{"compound": "Cs2AuP", "space_group": "Cmcm", "method": "r2SCAN+rVV10", "calculated electronic band gap [eV]": 0.86}
{"compound": "Sr₃Pd₂Bi₂S", "space_group": "No. 166", "method": "r2SCAN", "calculated electronic band gap [eV]": 0.00}
{"compound": "Li₂BaSiS₄", "space_group": "No. 121", "method": "evGW0", "calculated electronic band gap [eV]": 4.88}
{"compound": "Ba₂SrHg₂", "space_group": "No. 139", "method": "r2SCAN+rVV10", "calculated electronic band gap [eV]": 0.00}
{"compound": "GeCl₂", "space_group": "No. 15", "method": "rev-vdW-DF2", "calculated electronic band gap [eV]": 2.11}
{"compound": "Sc₃WC₄", "space_group": "No. 71", "method": "r2SCAN", "calculated electronic band gap [eV]": 0.00}
{"compound": "RbBiS₂", "space_group": "No. 166", "method": "HSE06", "calculated electronic band gap [eV]": 2.02, "measured": "band gap = 1.36 eV (300 K, thermal gap)"}
{"compound": "Ti(SCN)₂Cl₂", "space_group": "No. 2", "method": "r2SCAN+D4", "calculated electronic band gap [eV]": 1.10}
{"compound": "BaZnAlI₇", "space_group": "No. 1", "method": "HSE06", "calculated electronic band gap [eV]": 4.13}
{"compound": "Ca2MgP2", "space_group": "Cmc21", "method": "r2SCAN", "calculated electronic band gap [eV]": 1.76}
{"compound": "NaTiO(AsO₄)", "space_group": "No. 9", "method": "HSE06", "calculated electronic band gap [eV]": 4.78}
{"compound": "ZnPtUO₆", "space_group": "No. 149", "method": "HSE06", "calculated electronic band gap [eV]": 2.74}
{"compound": "Ti₃MoC₄", "space_group": "No. 221", "method": "r2SCAN", "calculated electronic band gap [eV]": 0.00}
{"compound": "CaTlP", "space_group": "No. 194", "method": "r2SCAN+rVV10", "calculated electronic band gap [eV]": 0.00}
{"compound": "Li₂MgCdSb₂", "space_group": "No. 122", "method": "HSE06", "calculated electronic band gap [eV]": 1.60}
{"compound": "RbHTeO3", "space_group": "P1", "method": "PBE0", "calculated electronic band gap [eV]": 5.65}
{"compound": "Na₂S", "space_group": "No. 62", "method": "r2SCAN", "calculated electronic band gap [eV]": 2.90}
{"compound": "Na2TiMoO6", "space_group": "R3", "method": "HSE06", "calculated electronic band gap [eV]": 4.75}
{"compound": "Cs₂GeI₄", "space_group": "No. 42", "method": "HSE06", "calculated electronic band gap [eV]": 1.46}
{"compound": "YRu2As2", "space_group": "I4/mmm", "method": "PBEsol", "calculated electronic band gap [eV]": 0.00}
{"compound": "Y₂AlTaO₇", "space_group": "No. 4", "method": "HSE06", "calculated electronic band gap [eV]": 5.11}
{"compound": "ThOTe", "space_group": "No. 129", "method": "HSE06", "calculated electronic band gap [eV]": 0.89, "measured": "optical gap = 1.45 eV (at an unstated temperature, by optical absorption, on a single crystal)"}
{"compound": "Li₅Pt₃Sb₃", "space_group": "No. 194", "method": "r2SCAN", "calculated electronic band gap [eV]": 0.00}
{"compound": "CaPb₂F₆", "space_group": "No. 189", "method": "HSE06", "calculated electronic band gap [eV]": 4.11}